DFT results

At the PBE+D3(BJ) level, HfSnS4 (space group #10) (+3% biaxial strain in the (100) plane) shows a lattice constant a of 5.639 Å, a lattice constant b of 3.733 Å, a lattice constant c of 6.549 Å, a density of 5.127 g/cm³, a mean distance to the nearest neighbour of 2.573 Å and a shortest distance from S to its first shell of neighbours of 2.559 Å.
At the GGA-PBEsol level, Pb2ZrGeN4 (space group #8) (at 15 GPa) shows a lattice constant a of 9.276 Å, a lattice constant b of 5.633 Å, a lattice constant c of 5.284 Å, a density of 9.276 g/cm³, a mean distance to the nearest neighbour of 1.949 Å and a shortest distance from Ge to its first shell of neighbours of 1.800 Å.
According to GGA-PBE, a 2D slab of Sc2SeTe2 has a lattice constant a of 4.062 Å, a mean distance to the nearest neighbour of 2.795 Å, a height between the outermost atoms of 6.702 Å, a shortest distance from Se to its first shell of neighbours of 2.641 Å and a longest distance from Se to its first shell of neighbours of 2.641 Å.
At the GGA-PBEsol level, Ba2BiTaO6 (space group #25) shows a lattice constant a of 4.050 Å, a lattice constant b of 7.961 Å, a lattice constant c of 5.386 Å, a density of 7.273 g/cm³ and a mean distance to the nearest neighbour of 2.124 Å.
At the PBE+D3(BJ) level, WMo2VS8 (space group #25) (-2.25% biaxial strain in the (100) plane) shows a lattice constant a of 3.172 Å, a lattice constant b of 11.60 Å, a lattice constant c of 5.339 Å, a density of 5.777 g/cm³, a mean distance to the nearest neighbour of 2.361 Å and a shortest distance from S to its first shell of neighbours of 2.333 Å.
At the GGA-PBE level, TiVZn6 (space group #123) (+1% uniaxial strain along [110]) shows a lattice constant a of 3.896 Å, a lattice constant c of 7.682 Å, a density of 6.992 g/cm³, a mean distance to the nearest neighbour of 2.714 Å, a shortest distance from V to its first shell of neighbours of 2.704 Å and a longest distance from V to its first shell of neighbours of 2.767 Å.
According to GGA-PBEsol, Mo3Ru3Al5 (space group Cm) (-2.4% biaxial strain in the (001) plane) has a lattice constant a of 8.588 Å, a lattice constant b of 3.772 Å, a lattice constant c of 9.992 Å, a density of 7.735 g/cm³, a mean distance to the nearest neighbour of 2.586 Å and a shortest distance from Ru to its first shell of neighbours of 2.475 Å.
According to GGA-PBEsol, rhombohedral perovskite LaAlO3 (-2% biaxial strain in the (0001) plane) has a lattice constant a of 5.246 Å, a lattice constant c of 13.18 Å, a density of 6.787 g/cm³, a mean distance to the nearest neighbour of 1.997 Å, a shortest distance from Al to its first shell of neighbours of 1.876 Å and a longest distance from Al to its first shell of neighbours of 1.876 Å. Experimentally, unstrained LaAlO3 (R-3c) has a = 5.36, c = 13.086 Å (diffraction). Experimentally, unstrained LaAlO3 (pseudocubic perovskite, R-3c) has a density of 6.51 g/cm³ (single crystal, 298 K).
According to r²SCAN, AgCu6In5 (space group P3m1) (at 8 GPa) has a lattice constant a of 2.969 Å, a lattice constant c of 25.52 Å, a density of 9.061 g/cm³, a mean distance to the nearest neighbour of 2.576 Å, a shortest distance from Ag to its first shell of neighbours of 2.626 Å and a longest distance from Ag to its first shell of neighbours of 2.969 Å.
At the GGA-PBE level, delafossite CuAlO2 (space group #166) (+2.4% biaxial strain in the (0001) plane) shows a lattice constant a of 2.951 Å, a lattice constant c of 16.99 Å, a density of 4.763 g/cm³, a mean distance to the nearest neighbour of 1.899 Å, a shortest distance from Al to its first shell of neighbours of 1.951 Å and a longest distance from Al to its first shell of neighbours of 1.951 Å. In experiments on unstrained CuAlO2 (delafossite, R-3m), a = 2.854, c = 16.926 Å (single crystal, hexagonal setting, single-crystal X-ray diffraction). In experiments on unstrained CuAlO2 (rhombohedral, R-3m), the density is 5.104 g/cm³ (X-ray).
According to PBE+U, Ti2Mn3O8 (space group #64) has a lattice constant a of 6.327 Å, a lattice constant b of 11.78 Å and a lattice constant c of 8.391 Å.
According to r²SCAN, Ga5AlAs6 (space group #8) (+1% biaxial strain in the (001) plane) has a lattice constant a of 15.03 Å, a lattice constant b of 4.038 Å, a lattice constant c of 9.494 Å, a density of 4.949 g/cm³, a mean distance to the nearest neighbour of 2.457 Å and a shortest distance from Ga to its first shell of neighbours of 2.449 Å.
According to r²SCAN, NbMoN2 (space group #44) (+1.5% biaxial strain in the (001) plane) has a lattice constant a of 2.959 Å, a lattice constant b of 11.59 Å, a lattice constant c of 4.990 Å, a density of 8.421 g/cm³, a mean distance to the nearest neighbour of 2.208 Å and a shortest distance from Mo to its first shell of neighbours of 2.206 Å.
At the r2SCAN+D3(BJ) level, MgZnNBr (space group #160) (at 1.5 GPa) shows a lattice constant a of 3.327 Å, a lattice constant c of 18.12 Å, a density of 5.266 g/cm³, a mean distance to the nearest neighbour of 2.269 Å, a shortest distance from Zn to its first shell of neighbours of 2.089 Å and a longest distance from Zn to its first shell of neighbours of 2.089 Å.
According to r²SCAN, Hf2ZrTiO8 (space group #121) has a lattice constant a of 5.010 Å, a lattice constant c of 10.41 Å, a density of 7.931 g/cm³ and a mean distance to the nearest neighbour of 1.972 Å.
According to GGA-PBE, IrCuAl2 (space group #123) has a lattice constant a of 2.997 Å, a lattice constant c of 6.031 Å, a density of 9.496 g/cm³, a mean distance to the nearest neighbour of 2.595 Å, a shortest distance from Ir to its first shell of neighbours of 2.612 Å and a longest distance from Ir to its first shell of neighbours of 2.612 Å.
According to GGA-PBEsol, Nb2Mo5 (space group #69) (-1% uniaxial strain along [100]) has a lattice constant a of 3.132 Å, a lattice constant b of 4.510 Å, a lattice constant c of 31.34 Å, a density of 9.988 g/cm³, a mean distance to the nearest neighbour of 2.698 Å and a shortest distance from Mo to its first shell of neighbours of 2.672 Å.
At the GGA-PBEsol level, MgBi2TiO6 (space group R-3) (+3% biaxial strain in the (0001) plane) shows a lattice constant a of 5.805 Å, a lattice constant c of 13.16 Å, a density of 7.604 g/cm³, a mean distance to the nearest neighbour of 2.076 Å, a shortest distance from Ti to its first shell of neighbours of 1.979 Å and a longest distance from Ti to its first shell of neighbours of 1.979 Å.
At the GGA-PBE level, Na2H2SbI (space group #6) shows a lattice constant a of 5.077 Å, a lattice constant b of 4.161 Å, a lattice constant c of 6.859 Å, a density of 3.433 g/cm³, a mean distance to the nearest neighbour of 2.297 Å and a β of the conventional cell of 97.90 °.
According to GGA-PBEsol, Ba2TiSnO6 (space group Pmm2) (+1% biaxial strain in the (010) plane) has a lattice constant a of 4.095 Å, a lattice constant b of 8.017 Å, a lattice constant c of 4.144 Å, a density of 6.558 g/cm³, a mean distance to the nearest neighbour of 2.139 Å and a shortest distance from Sn to its first shell of neighbours of 2.047 Å.
According to GGA-PBE, Cs2O (space group #166) has a lattice constant a of 4.264 Å, a lattice constant c of 22.43 Å, a density of 3.976 g/cm³ and a mean distance to the nearest neighbour of 2.893 Å. Experimentally, it has a = 4.256, c = 18.99 Å (X-ray powder diffraction) and a density of 4.65 g/cm³ (hexagonal, 298 K).
According to DFT-LDA, Ce3Ga (space group #221) (at 1.5 GPa) has a lattice constant a of 4.443 Å, a density of 9.275 g/cm³, a mean distance to the nearest neighbour of 3.142 Å, a shortest distance from Ga to its first shell of neighbours of 3.142 Å, a longest distance from Ga to its first shell of neighbours of 3.142 Å and a change in volume of -2.010 %.
At the PBE+U level, Mg2CrNO6 (space group #63) shows a lattice constant a of 7.881 Å, a lattice constant b of 11.59 Å and a lattice constant c of 5.059 Å.
At the GGA-PBEsol level, Mg2Zn2SeTe3 (space group Pm) (+3% biaxial strain in the (001) plane) shows a lattice constant a of 7.692 Å, a lattice constant b of 4.456 Å, a lattice constant c of 7.469 Å, a density of 4.425 g/cm³, a mean distance to the nearest neighbour of 2.635 Å and a shortest distance from Se to its first shell of neighbours of 2.567 Å.
At the GGA-PBEsol level, IrAuGe2 (space group #31) shows a lattice constant a of 3.737 Å, a lattice constant b of 5.788 Å, a lattice constant c of 6.146 Å, a density of 13.35 g/cm³ and a mean distance to the nearest neighbour of 2.484 Å.
At the GGA-PBEsol level, NbVO4 (space group #65) (+2.25% biaxial strain in the (001) plane) (remark: not the ground state) shows a lattice constant a of 6.698 Å, a lattice constant b of 6.786 Å, a lattice constant c of 2.892 Å, a density of 5.252 g/cm³, a mean distance to the nearest neighbour of 1.977 Å and a shortest distance from O to its first shell of neighbours of 1.957 Å.
At the GGA-PBEsol level, SrBaPb2S6 (space group #121) (at 1 GPa) shows a lattice constant a of 6.866 Å, a lattice constant c of 11.53 Å, a density of 5.081 g/cm³, a mean distance to the nearest neighbour of 2.588 Å, a shortest distance from Ba to its first shell of neighbours of 3.150 Å and a longest distance from Ba to its first shell of neighbours of 3.433 Å.
According to r²SCAN, Ta4VCN4 (space group #8) (+3% uniaxial strain along [001]) has a lattice constant a of 12.33 Å, a lattice constant b of 2.915 Å, a lattice constant c of 5.991 Å, a density of 13.05 g/cm³, a mean distance to the nearest neighbour of 2.174 Å and a shortest distance from C to its first shell of neighbours of 2.174 Å.
At the GGA-PBEsol level, WHf2SiO8 (space group #156) (at 8 GPa) shows a lattice constant a of 5.639 Å, a lattice constant c of 10.25 Å, a density of 4.100 g/cm³, a mean distance to the nearest neighbour of 1.741 Å, a shortest distance from W to its first shell of neighbours of 1.817 Å and a longest distance from W to its first shell of neighbours of 1.837 Å.
At the rev-vdW-DF2 level, PtPdTeSe3 (space group #7) shows a lattice constant a of 7.489 Å, a lattice constant b of 5.964 Å, a lattice constant c of 6.096 Å, a density of 8.124 g/cm³, a mean distance to the nearest neighbour of 2.491 Å and a β of the conventional cell of 90.47 °.
According to PBE+D3(BJ), WMoSSe3 (space group #156) (-1% biaxial strain in the (0001) plane) has a lattice constant a of 3.213 Å, a lattice constant c of 12.65 Å, a density of 8.058 g/cm³, a mean distance to the nearest neighbour of 2.484 Å, a shortest distance from Se to its first shell of neighbours of 2.515 Å and a longest distance from Se to its first shell of neighbours of 2.532 Å.
According to GGA-PBEsol, InAlPSb (space group #160) (-1.2% biaxial strain in the (0001) plane) has a lattice constant a of 4.163 Å, a lattice constant c of 21.24 Å, a density of 4.603 g/cm³, a mean distance to the nearest neighbour of 2.541 Å, a shortest distance from In to its first shell of neighbours of 2.543 Å and a longest distance from In to its first shell of neighbours of 2.710 Å.